Computed values

[PBEsol] Bi2Ga4PSb (R3m) (remark: without LO-TO splitting): ω_max(Γ) = 327 1/cm
[PET-OMat-S (machine-learned potential)] Hf2PdRu (P4/mmm) (remark: without LO-TO splitting): ω_max(Γ) = 166 1/cm
[HSE06] AgO4Se (P-1) (remark: doubtful: it relaxed to a cell whose proportions differ from the given one's by over 8%; without LO-TO splitting): ω_max(Γ) = 966 1/cm
[PBEsol] La4Se3S (Pm-3m) (remark: without LO-TO splitting): ω_max(Γ) = 217 1/cm
[r2SCAN] Bi2Mg2Sr (I4/mmm), (001) in-plane biaxial strain of +2%, no out-of-plane cell relaxation (remark: without LO-TO splitting): ω_max(Γ) = 241 1/cm
[MACE-MPA-0 (machine-learned potential)] D019 Ni3Sn, +2.4% [1-100] uniaxial strain (remark: without LO-TO splitting): ω_max(Γ) = 238 1/cm
[r2SCAN+rVV10] GeO (Imm2), 2 GPa (remark: without LO-TO splitting): ω_max(Γ) = 616 1/cm
[r2SCAN] Ge5Pb (P-4m2) (remark: without LO-TO splitting): ω_max(Γ) = 273 1/cm
[HSE12s] Tl4SbBi3 (P-43m) (remark: without LO-TO splitting): ω_max(Γ) = 133 1/cm
[r2SCAN] L21 AlCo2Fe, +1.5% strain along the [111] axis, no transverse cell relaxation (remark: without LO-TO splitting): ω_max(Γ) = 359 1/cm
[PBEsol] Ba3Nb2O9Sr (P-3m1), +2% [11-20] uniaxial strain (remark: without LO-TO splitting): ω_max(Γ) = 817 1/cm
[HSE06] Mo2SbTi (P4_2/mmc) (remark: without LO-TO splitting): ω_max(Γ) = 354 1/cm
[LDA] BGa3P4 (P-4m2) (remark: without LO-TO splitting): ω_max(Γ) = 637 1/cm
[HISS] In3Mo2Sb (Fmm2) (remark: without LO-TO splitting): ω_max(Γ) = 257 1/cm
[HSE12] Pb2TaO4 (I4/mmm), at 2 GPa (remark: without LO-TO splitting): ω_max(Γ) = 586 1/cm
[PBEsol] MgO3Si post-perovskite (remark: without LO-TO splitting): ω_max(Γ) = 803 1/cm; vs experiment: MgO3Si (R-3): highest zone-centre phonon 802 cm⁻¹ (powder, 293 K, Raman spectroscopy)
[r2SCAN] GeS2 (I-42d) (remark: without LO-TO splitting): ω_max(Γ) = 404 1/cm
[r2SCAN+D3(BJ)] GaInSSe2 (R3m) (remark: without LO-TO splitting): ω_max(Γ) = 409 1/cm
[MACE-MPA-0 (machine-learned potential)] O5Sb2 (C2/c) (remark: without LO-TO splitting): ω_max(Γ) = 819 1/cm
[PET-OMat-S (machine-learned potential)] C3SiTiV (P3m1), 1.5 GPa (remark: without LO-TO splitting): ω_max(Γ) = 772 1/cm
[PBEsol] Cd2MgSe3 (Imm2) (remark: without LO-TO splitting): ω_max(Γ) = 277 1/cm
[PBEsol] Cu2Na2SSe (Amm2) (remark: without LO-TO splitting): ω_max(Γ) = 427 1/cm
[EAM (force field)] CuAl (Pm-3m), +1.6% biaxial strain in the (001) plane (remark: without LO-TO splitting): ω_max(Γ) = 381 1/cm
[PBEsol] La2Ni8SiGe (Immm) (remark: without LO-TO splitting): ω_max(Γ) = 358 1/cm